Task: estimate the PBEsol result for Ba₃Al₂TiO₈ (Cm, #8).
Answer: calculated minimum direct band gap 2.370 eV

As measured, unstrained Sb (R-3m) has a volume of 30.21 Å³/atom (299 K, diffraction).
Q: What does SCAN give for rhombohedral Sb (R-3m) (+1.2% uniaxial strain along [0001])?
A: The cell volume per atom is 30.3 Å³ per atom.